Simulation summary

Zr2TiNb (P4/mmm, No. 123) / DFT (r2SCAN) / volume per atom 20.9 Å^3/atom
KCrP2Se2S5 (C2) / r2SCAN+rVV10 / volume per atom 23.9 Å^3/atom
C24H30B2N2O2 (P-1, No. 2) / r2SCAN+rVV10 / volume per atom 8.2 Å^3/atom
YScSi2 (Amm2, No. 38) / DFT (r2SCAN) / volume per atom 20.0 Å^3/atom
YAgAu4 (F-43m, No. 216) / DFT (r2SCAN) / volume per atom 19.5 Å^3/atom
NaLiTb2Se4 (Imma, No. 74) / DFT (r2SCAN) / volume per atom 24.6 Å^3/atom
ZrVO4F (C2/m, No. 12) / DFT (r2SCAN) / volume per atom 13.5 Å^3/atom
C6H4CuN4O2 (P21/c, No. 14) / r2SCAN+rVV10 / volume per atom 10.3 Å^3/atom [experimental value: volume 10.88 Å³/atom (293 K, diffraction)]
MgZr3Cu4 (I4/mmm) / DFT (r2SCAN) / volume per atom 16.7 Å^3/atom
CsAg2TaTe4 (Ama2) / r2SCAN+rVV10 / volume per atom 35.5 Å^3/atom
VRh3Pt12 (P4/mmm) / DFT (r2SCAN) / volume per atom 14.9 Å^3/atom
CaZnCl4 (I41/a, No. 88) / DFT (r2SCAN) / volume per atom 23.4 Å^3/atom
ScRh2Si3 (I4/mmm, No. 139) / DFT (r2SCAN) / volume per atom 15.9 Å^3/atom
YRhSb (P-62m) / DFT (r2SCAN) / volume per atom 21.0 Å^3/atom
La2Zn2Ga (Cmmm) / DFT (r2SCAN) / volume per atom 24.0 Å^3/atom
C14H16MgN2O12 (P-1, No. 2) / r2SCAN+rVV10 / volume per atom 9.2 Å^3/atom [experimental value: volume 9.75 Å³/atom (200 K, diffraction)]
Mg6Sn2Ge (Immm, No. 71) / DFT (r2SCAN) / volume per atom 24.3 Å^3/atom
Sc3Ir2Sn (P4/mmm) / DFT (r2SCAN) / volume per atom 18.8 Å^3/atom
YFe2B6 (Immm, No. 71) / DFT (r2SCAN) / volume per atom 8.9 Å^3/atom
Cs2RbBi2Br9 (P321, No. 150) / r2SCAN+rVV10 / volume per atom 37.5 Å^3/atom
Rb5Pu2O8(O2)2 (P-1) / DFT (r2SCAN) / volume per atom 22.1 Å^3/atom
VPt9In2 (P4/mmm, No. 123) / DFT (r2SCAN) / volume per atom 15.7 Å^3/atom
Y2Co3Ga5 (Ibam) / DFT (r2SCAN) / volume per atom 16.3 Å^3/atom
Fe6AlSi (Cmmm, No. 65) / DFT (r2SCAN) / volume per atom 11.8 Å^3/atom
Ti3NbSn2N2 (P3m1) / DFT (r2SCAN) / volume per atom 14.7 Å^3/atom
Na3AlF6 (Immm, No. 71) / DFT (r2SCAN) / volume per atom 12.3 Å^3/atom [experimental value: Na3AlF6 (P21/c): volume 11.72 Å³/atom (diffraction)]
AlOF (P21/c, No. 14) / DFT (r2SCAN) / volume per atom 10.6 Å^3/atom
MgCrO3 (Pnma) / r2SCAN+U / volume per atom 9.3 Å^3/atom
InSbTe3 (Pnma) / r2SCAN+rVV10 / volume per atom 34.9 Å^3/atom
SrIrPtGe2 (P4/nmm) / DFT (r2SCAN) / volume per atom 19.1 Å^3/atom
C6H10N3O6PZn (P-1, No. 2) / r2SCAN+rVV10 / volume per atom 9.3 Å^3/atom [experimental value: volume 9.52 Å³/atom (100 K, diffraction)]
RhBe (Pm-3m, No. 221) / DFT (r2SCAN) / volume per atom 10.6 Å^3/atom